DFT results

mBEEF gives HfSSe5Sn2 (P3m1, no. 156) a directional harmonic mean hole mass ⟨1/mh*⟩⁻¹ of 0.565 m_e. mBJ gives GaAl2As2Sb (I-4m2) (at 6 GPa) a theoretical direct gap Eg,dir of 1.788 eV. r2SCAN meta-GGA predicts that HfTiAg (P4/nmm) has a formation energy per atom of -0.05 eV atom⁻¹. r2SCAN meta-GGA gives CsNaO (P4/nmm, no. 129) an electron effective mass m* of 0.38 m_e. GFN1-xTB (tight binding) gives 2H-CSi (P6_3mc, no. 186) (ε_[1-100] = +1.6%, uniaxial) an atomic volume of 11.4 A^3/atom. Experimentally, unstrained CSi (P63mc) has a volume of 10.34 Å³/atom (diffraction). DFT (PBEsol) predicts that TiSn (P63/mmc) has a theoretical VBM–CBM gap of 0.00 eV. r2SCAN meta-GGA predicts that ordered Be2Zr0.5Ti0.5 (Immm, no. 71) (under biaxial strain of +1% in the (001) plane) has a density of states within about 0.2 eV of the Fermi energy of 0.523 states/eV per atom, a strain energy of 2.150 meV per atom and an average in-plane stress (tensile positive) of 2.662 GPa. WC predicts that Co4IrTa (F-43m, no. 216) has a density of states within about 0.2 eV of the Fermi energy of 1.636 states/eV per atom, a spin polarisation of the electronic states near the Fermi level of -59.97 % and a largest atomic spin magnetic moment of 1.352 μB. DFT (PBEsol) gives Hf5Zn (P-62m) (remark: without LO-TO splitting) a highest phonon wavenumber at q = 0 (without LO–TO splitting) of 151 cm⁻¹. PET-OMAD-S (machine-learned potential) gives HfPtSi (Pnma, no. 62) an atomic volume of 15.8 A^3/atom. As measured, it has a volume of 15.91 Å³/atom (diffraction). HSE06 hybrid DFT predicts that half-Heusler BiCuMg (F-43m, no. 216) has an atomic volume of 21.7 A^3/atom. mBJ predicts that In2O8SnTe (Cmmm, no. 65) (at a pressure of 6 GPa) has a theoretical direct gap Eg,dir of 2.926 eV. SOGGA predicts that AsOsPd (F-43m, no. 216) has a min. optical phonon freq. at Γ (imag. as negative) of 197.2 cm⁻¹. PBE0 predicts that Mg2SeTe (P3m1) has a theoretical VBM–CBM gap of 3.28 eV. DFT (PBEsol) predicts that Cd2GaNaSe4 (Pmn2_1, no. 31) has a bulk modulus K of 42 GPa. r2SCAN meta-GGA gives CGa3N3Si (Pm, no. 6) (remark: without LO-TO splitting) a highest phonon wavenumber at q = 0 (without LO–TO splitting) of 796 cm⁻¹. GFN1-xTB (tight binding) gives Si7C (P-4m2) (at 5 GPa) a density of states within about 0.2 eV of the Fermi energy of 0.045 states/eV per atom. LAK predicts that Hg2MgSe5Zn2 (I-4m2, no. 119) (remark: doubtful: it includes the strain energy of another functional's geometry) has a formation energy per atom of -0.65 eV atom⁻¹. DFT (PBEsol) gives Pb5SrTe6 (C2/m, no. 12) (under biaxial strain of +1.5% in the (010) plane) a strain energy of 3.715 meV per atom and an average in-plane stress (tensile positive) of 1.140 GPa. SevenNet-0 (machine-learned potential) predicts that Al2As3B2P (Cm, no. 8) has an atomic volume of 17.9 A^3/atom. mBEEF gives Nb2S6Sn (P-3m1, no. 164) a density of states within about 0.2 eV of the Fermi energy of 0.475 states/eV per atom. r2SCAN meta-GGA gives CuGaHf4 (I422, no. 97) a theoretical VBM–CBM gap of 0.00 eV. r2SCAN+rVV10 gives MoPt2Se4Te2 (C2/m, no. 12) a min. optical phonon freq. at Γ (imag. as negative) of 49.03 cm⁻¹. HISS predicts that L10 FeNi ([001]–[100] shear strain: +1.2%) (remark: doubtful: it relaxed to a cell whose proportions differ from the given one's by over 8%) has a theoretical VBM–CBM gap of 0.00 eV. r2SCAN meta-GGA predicts that GaMg (R-3m, no. 166) has a resistivity–mean free path product in the basal plane of 7.528 10⁻¹⁶ Ω m² and a ρλ along the c-axis of 9.917 10⁻¹⁶ Ω m². HSE06 hybrid DFT predicts that HfMo2TaW4 (P-4m2, no. 115) has a theoretical VBM–CBM gap of 0.00 eV. r2SCAN meta-GGA predicts that ordered AgI0.5Cl0.5 (P4/mmm, no. 123) (remark: doubtful: the cell and its end members may not have kept one structure) has an AgCl–AgI mixing energy (Fm-3m endmembers as reference) of 24.77 meV per atom. r2SCAN+rVV10 predicts that τ-AlMn (P4/mmm, no. 123) (ε_[100] = -0.5%, uniaxial) has a density of states within about 0.2 eV of the Fermi energy of 0.502 states/eV per atom, a ⟨vF⟩ of 5.478 10⁵ m/s, a spin polarisation of the electronic states near the Fermi level of -44.26 %, a largest atomic spin magnetic moment of 2.861 μB, a strain energy of 0.233 meV per atom and a uniaxial normal stress (compression negative) of -1.184 GPa. As measured, unstrained AlMn (τ, P4/mmm) has an ordered moment of 1.94 μB (for Mn). GFN1-xTB (tight binding) gives rocksalt CV (Fm-3m, no. 225) ([110]–[001] shear strain: +1.12%) a min. optical phonon freq. at Γ (imag. as negative) of 426.6 cm⁻¹. r2SCAN meta-GGA gives CuPdZn4 (C2/m, no. 12) a ρ of 8.860 g/cc, an average nearest-neighbor distance ⟨dNN⟩ of 2.642 Å, a unit-cell parameter a of 4.560 Å, a unit cell dimension b of 8.100 Å, a lattice parameter c of 4.562 Å and a conventional unit-cell parameter β of 106.3 deg. HSE06 hybrid DFT predicts that Br4IIn4Tl (Imm2, no. 44) (remark: doubtful) has a directional harmonic mean hole mass ⟨1/mh*⟩⁻¹ of 0.335 m_e. r2SCAN+rVV10 predicts that PtS3Se5Sn2W (Pm, no. 6) (remark: doubtful: it relaxed to a cell whose proportions differ from the given one's by over 8%) has a density of states within about 0.4 eV of the Fermi energy of 0.245 states/eV per atom, a GH of 16.25 GPa, a modulus of elasticity (Hill average) of 41.82 GPa, a largest normal-mode wavenumber at the simulation cell's Brillouin-zone center of 394.2 cm⁻¹, a Sn2Pt2S3Se5–Sn2W2S3Se5 mixing energy (Pm endmembers as reference) of 78.49 meV per atom and a Poisson's ratio (Hill) of 0.287.